{"compound": "Fe6B5C", "space_group": "Amm2", "method": "DFT (r2SCAN)", "net magnetic moment μ [μ_B/atom]": 1.05}
{"compound": "Sr4ZrTiGe2O12", "space_group": "P3_221, no. 154", "method": "DFT (r2SCAN)", "density [g/cm^3]": 5.72, "decomposition energy ΔEd (compound minus competing phases) [meV atom⁻¹]": 39, "cohesion energy [eV atom⁻¹]": 5.95}
{"compound": "Sr4Sb2S", "space_group": "I-42d, no. 122", "method": "r2SCAN+rVV10", "density [g/cm^3]": 4.53, "decomposition energy ΔEd (compound minus competing phases) [meV atom⁻¹]": 50, "cohesion energy [eV atom⁻¹]": 3.91}
{"compound": "Zr4NbSi4", "space_group": "Pnma", "system": "(021) surface", "method": "DFT (r2SCAN)", "work function [eV]": 3.94}
{"compound": "Ca12HgO13", "space_group": "I4/m, no. 87", "method": "DFT (r2SCAN)", "heat of formation [eV atom⁻¹]": -3.00}
{"compound": "Ga3O(NO2)3(NO3)4", "space_group": "R3, no. 146", "method": "hybrid DFT (HSE06)", "calculated electronic band gap [eV]": 4.01}
{"compound": "NaSrPd4Si4 (001)", "space_group": "P4mm, no. 99", "method": "RPA, on RPBE's structures", "hydrogen adsorption energy in the random phase approximation [eV]": 0.03, "RPA adsorption energy of CO [eV]": -0.49, "RPA adsorption energy of H relative to that of CO [eV]": 0.52}
{"compound": "CaSi(BO3)2 (10-14)", "space_group": "R-3, no. 148", "method": "DFT (r2SCAN)", "valence band maximum below the vacuum level [eV]": 6.97}
{"compound": "Pd5Hg", "space_group": "C2/m", "method": "DFT-LDA", "average volume per atom [Å^3/atom]": 14.9}
{"compound": "Sr3Bi2Al2O3", "space_group": "P6_3, no. 173", "method": "r2SCANh", "calculated electronic band gap [eV]": 2.01}
{"compound": "AcZrO2N", "space_group": "Pnma, no. 62", "method": "DFT (PBEsol)", "average volume per atom [Å^3/atom]": 14.4}
{"compound": "NaBa4SiS4", "space_group": "I-4, no. 82", "method": "DFT (r2SCAN)", "density [g/cm^3]": 3.81, "decomposition energy ΔEd (compound minus competing phases) [meV atom⁻¹]": 47, "cohesion energy [eV atom⁻¹]": 4.48}
{"compound": "AuReN2", "space_group": "P-6m2", "system": "(10-10) surface", "method": "DFT (r2SCAN)", "γ_surf [J/m²]": 2.19}
{"compound": "Mg2TiO4", "space_group": "P4_122, no. 91", "method": "hybrid DFT (HSE06)", "calculated electronic band gap [eV]": 5.31}
{"compound": "LaCrO3", "space_group": "Pnma", "method": "r2SCAN+U", "heat of formation [eV atom⁻¹]": -3.20, "experiment": "formation enthalpy = -1536 kJ/mol, or -3.184 eV/atom (298.15 K, from solid-state cell emf measured at 875-1175 K)"}
{"compound": "Zr2SbO3", "space_group": "P4/nmm, no. 129", "method": "DFT (r2SCAN)", "density [g/cm^3]": 7.00, "decomposition energy ΔEd (compound minus competing phases) [meV atom⁻¹]": 163, "cohesion energy [eV atom⁻¹]": 6.54, "total density of states (TDOS) at EF [per eV per atom]": 0.20}
{"compound": "Mg4FeO5", "space_group": "I4/m", "method": "r2SCAN+U", "G-modulus [GPa]": 118, "modulus of elasticity in tension [GPa]": 286}
{"compound": "Y2Co2O7", "space_group": "Fd-3m, no. 227", "system": "element: O", "method": "r2SCAN+U", "O vacancy formation energy E_vac at the surface [eV]": -0.62}
{"compound": "Mn4ScN5", "space_group": "P3m1, no. 156", "method": "DFT (r2SCAN)", "heat of formation [eV atom⁻¹]": -0.74}
{"compound": "GaCr8Te16", "space_group": "P-4m2, no. 115", "method": "r2SCAN+rVV10", "maximum magnetic moment on an individual atom [μB]": 3.02, "saturation magnetization [T]": 0.37, "absolute value of the spin polarization at EF [%]": 21, "energy advantage of parallel spin alignment over the best alternative arrangement [meV per magnetic atom]": 26}
{"compound": "LiTl5Ag4S10", "space_group": "C2/m, no. 12", "method": "r2SCAN+rVV10", "average volume per atom [Å^3/atom]": 20.2}
{"compound": "Ce7O12", "space_group": "R-3", "method": "DFT (r2SCAN)", "heat of formation [eV atom⁻¹]": -3.75}
{"compound": "Mg2GeO4", "space_group": "P4122", "method": "r2SCANh", "net magnetic moment μ [μ_B/atom]": 0.00}
{"compound": "Ta3WNi2", "space_group": "Fmm2, no. 42", "method": "r2SCAN, from the Fermi surface", "mean free-carrier plasma frequency ωpl [eV]": 3.38}